DFT results

[WC] Mg4As2Se (space group #123): density of states within about 0.2 eV of the Fermi level = 0.412 states/eV per atom
[revTPSS] ZrV4N5 (space group #71): density of states within about 0.2 eV of the Fermi level = 0.681 states/eV per atom
[DFT-LDA] Fe2Ni (space group #164), biaxial ε∥ = -2.4%, (0001) plane: density of states within about 0.2 eV of the Fermi level = 1.227 states/eV per atom, mean Fermi velocity = 2.682 10⁵ m/s, spin polarisation near the Fermi level = -73.22 %, largest spin moment on one atom = 2.615 μB
[SCAN] CrTiHfN3 (space group #107): density of states within about 0.2 eV of the Fermi level = 0.320 states/eV per atom, spin polarisation near the Fermi level = -24.22 %, largest spin moment on one atom = 2.429 μB
[DFT (PBE)] CdAg4Sb2 (space group #166): density of states within about 0.2 eV of the Fermi level = 0.334 states/eV per atom
[DFT (PBEsol)] fluorite-type PtGa2 (space group Fm-3m), on the lattice of PtAl2: density of states within about 0.2 eV of the Fermi level = 0.370 states/eV per atom, mean Fermi velocity = 10.81 10⁵ m/s, shear modulus (Hill average) = 22.32 GPa, Young's modulus (Hill average) = 63.57 GPa, elastic constant C11 = 159.9 GPa, elastic constant C12 = 128.9 GPa
[rev-vdW-DF2] FeCoSeTe (space group #25), biaxial ε∥ = -1.5%, (001) plane: density of states within about 0.2 eV of the Fermi level = 0.614 states/eV per atom, mean Fermi velocity = 2.982 10⁵ m/s, energy relative to the unstrained cell = 4.374 meV/atom, mean in-plane stress, positive in tension = -2.227 GPa
[optB88-vdW] NaAs (space group #123): density of states within about 0.2 eV of the Fermi level = 0.343 states/eV per atom, mean Fermi velocity = 10.31 10⁵ m/s
[DFT (PBEsol)] ZrWTi2C4 (space group #166), under biaxial strain of +3% in the (0001) plane, other dimensions fixed: density of states within about 0.2 eV of the Fermi level = 0.317 states/eV per atom, energy relative to the unstrained cell = 37.86 meV/atom, mean in-plane stress, positive in tension = 17.93 GPa
[DFT (PBEsol)] InGa3P3Sb (space group #25): density of states within about 0.2 eV of the Fermi level = 0.024 states/eV per atom
[DFT (PBE)] PdAg3 (space group #139), +3% [001] uniaxial strain, lateral dimensions fixed: density of states within about 0.2 eV of the Fermi level = 0.303 states/eV per atom, mean Fermi velocity = 9.820 10⁵ m/s, energy relative to the unstrained cell = 6.024 meV/atom, uniaxial stress, positive in tension = 3.626 GPa
[DFT-LDA] PtSn4 (space group #68), biaxial ε∥ = -3.6%, (001) plane: density of states within about 0.2 eV of the Fermi level = 0.275 states/eV per atom, energy relative to the unstrained cell = 32.19 meV/atom, mean in-plane stress, positive in tension = -6.757 GPa
[DFT (PBE)] KSrFe4As4 (space group #12), uniaxial strain ε = +1% along [001]: density of states within about 0.2 eV of the Fermi level = 0.872 states/eV per atom
[TPSS] CeTi (space group #166): density of states within about 0.2 eV of the Fermi level = 2.564 states/eV per atom, mean Fermi velocity = 2.335 10⁵ m/s
[PBE+D3] ε-Ag3Sn (space group #59), biaxial ε∥ = +1.5%, (001) plane: density of states within about 0.2 eV of the Fermi level = 0.272 states/eV per atom
[DFT (PBE)] RuCoSi2 (space group #4): density of states within about 0.2 eV of the Fermi level = 0.553 states/eV per atom, spin polarisation near the Fermi level = -12.43 %, largest spin moment on one atom = 0.572 μB
[DFT-LDA] Bi2RuFeO6 (space group #12), P = 4.5 GPa: density of states within about 0.2 eV of the Fermi level = 0.740 states/eV per atom, spin polarisation near the Fermi level = -32.52 %, largest spin moment on one atom = 3.030 μB
[DFT-LDA] TiIn (space group #123): density of states within about 0.2 eV of the Fermi level = 0.884 states/eV per atom, mean Fermi velocity = 3.449 10⁵ m/s
[TPSS] Pt4SiPb3 (space group #6), keeping the Pt4SiGe3 lattice: density of states within about 0.2 eV of the Fermi level = 0.211 states/eV per atom
[DFT-LDA] AgFeH4 (space group #65): density of states within about 0.2 eV of the Fermi level = 0.510 states/eV per atom, spin polarisation near the Fermi level = -72.11 %, largest spin moment on one atom = 1.545 μB
[DFT (PBEsol)] CsCl-type iron monoaluminide, uniaxial strain ε = +2% along [001]: density of states within about 0.2 eV of the Fermi level = 1.085 states/eV per atom, mean Fermi velocity = 3.132 10⁵ m/s, spin polarisation near the Fermi level = -73.33 %, largest spin moment on one atom = 0.737 μB, energy relative to the unstrained cell = 2.680 meV/atom, uniaxial stress, positive in tension = 3.548 GPa [observed: unstrained FeAl (Pm-3m): ordered moment = 0 μB (for Fe)]
[r2SCAN meta-GGA] AgSn (space group #221): density of states within about 0.2 eV of the Fermi level = 0.333 states/eV per atom, mean Fermi velocity = 12.81 10⁵ m/s
[DFT (PBEsol)] Au4GaSn (space group #146): density of states within about 0.2 eV of the Fermi level = 0.302 states/eV per atom
[DFT (PBE)] Sn2ZnSeTe2 (space group #164) (remark: doubtful): density of states within about 0.2 eV of the Fermi level = 0.120 states/eV per atom
[DFT (PBE)] MoCu (space group #166): density of states within about 0.2 eV of the Fermi level = 0.719 states/eV per atom, mean Fermi velocity = 5.834 10⁵ m/s
[DFT (PBEsol)] MoCoSi (space group #216): density of states within about 0.2 eV of the Fermi level = 1.538 states/eV per atom, mean Fermi velocity = 1.774 10⁵ m/s, largest spin moment on one atom = 0.000 μB
[DFT (PBEsol)] Sn2Si3C4Ge (space group #156), biaxial ε∥ = -1.5%, (0001) plane: density of states within about 0.2 eV of the Fermi level = 0.149 states/eV per atom
[r2SCAN meta-GGA] antiperovskite Sc3InB, P = 6 GPa: density of states within about 0.2 eV of the Fermi level = 0.882 states/eV per atom
[DFT (PBEsol)] PdNi5Sn2 (space group #25): density of states within about 0.2 eV of the Fermi level = 0.661 states/eV per atom
[LAK] LaPd2Ga3 (space group #191), under biaxial strain of +2.4% in the (10-10) plane, other dimensions fixed: density of states within about 0.2 eV of the Fermi level = 0.385 states/eV per atom
[DFT (PBE)] MgY4ScOs2 (space group #166), P = 4.5 GPa: density of states within about 0.2 eV of the Fermi level = 0.800 states/eV per atom
[WC] rock-salt hafnium nitride: density of states within about 0.2 eV of the Fermi level = 0.313 states/eV per atom, mean Fermi velocity = 10.70 10⁵ m/s